Li3Co2Ga4 [P-3m1]; r²SCAN; crystallographic density Dx 6.09 g/cc; ΔE vs. competing phases 69 meV/atom; cohesive energy 3.06 eV per atom; DOS at EF 0.42 per eV per atom
Rh2MoO6 [P-31m]; HSE; computed minimum direct band gap 0.89 eV
MgSc2Se4 [Imma]; HSE; computed minimum direct band gap 1.56 eV; vs lab value: MgSc2Se4 (Fd-3m): optical gap = 2.3 eV (a weak edge, below a stronger one near 2.8 eV, at 295 K, from a Tauc plot of absorption, on a powder)
Mn3Pd4Sn [I4/mmm]; r²SCAN; largest local moment 4.21 μB; μ_0M_s 0.00 T; abs((N_↑ − N_↓)/(N_↑ + N_↓)) at EF 0.0 %; magnetic energy difference ΔE = E_other − EFM (lowest-energy other order) -23 meV per magnetic atom
Lu6Co7Ni5 [R-3m]; r²SCAN (remark: the magnetic order is undecided); magnetic moment per atom 0.5 μ_B/atom
Bi2SnTe4 [R-3m]; r²SCAN; V/N 35 A^3/atom
Na2SnSe3 [C2/m]; r2SCAN+rVV10; computed bandgap energy 1.2 eV
LiMg2PS [R3m]; r²SCAN; crystallographic density Dx 1.94 g/cc
Ca4Fe6O13 [I-43m]; r2SCAN+U; magnetic moment per atom 0.0 μ_B/atom
RbK4I4Br [I4/m]; r2SCAN+rVV10; computed bandgap energy 4.5 eV
Sc2Fe3Ir [R-3m]; r²SCAN; crystallographic density Dx 8.15 g/cc; ΔE vs. competing phases -20 meV/atom; cohesive energy 5.34 eV per atom; DOS at EF 0.38 per eV per atom
Be3H4Cl2 [P1]; HSE; computed bandgap energy 6.6 eV
K4ZnP2 [R-3m]; GGA-PBE; heat of formation -0.4 eV per atom
ZnCo3O4 [Pmn21]; r²SCAN; heat of formation -1.2 eV per atom
Ca2Co3O8 [P-1]; r2SCAN+U; crystallographic density Dx 4.43 g/cc
LaMg5P4 [P-3m1]; r²SCAN; magnetic moment per atom 0.0 μ_B/atom
RbNiWCl6 [Pmc21]; r2SCAN+U+rVV10; largest local moment 1.81 μB; μ_0M_s 0.00 T; magnetic energy difference ΔE = E_other − EFM (lowest-energy other order) -179.6 meV per magnetic atom
Cs4MnS4 [P2/m]; r²SCAN; heat of formation -1.2 eV per atom
VF3 [Fd-3m]; r²SCAN; degree of spin polarisation of a current flowing in the best direction 0.0 %; maximum altermagnetic spin splitting 0.00 eV; mean altermagnetic spin-splitting energy ⟨ΔE⟩ 0.000 eV
MnCrI4 [P21212]; r2SCAN+U+rVV10; crystallographic density Dx 5.05 g/cc
Ba3Co2Si2F4 [I4/mmm], spin polarisation off; r²SCAN; G 29 GPa; Young's modulus of elasticity 77 GPa
LiCoRhO4 [Imma]; r²SCAN; magnetic moment per atom 0.1 μ_B/atom
IrOsO4 [I41md]; r²SCAN; V/N 11 A^3/atom
SrSb2O6 [P63/mcm]; r²SCAN; crystallographic density Dx 5.40 g/cc; ΔE vs. competing phases -100 meV/atom; cohesive energy 4.74 eV per atom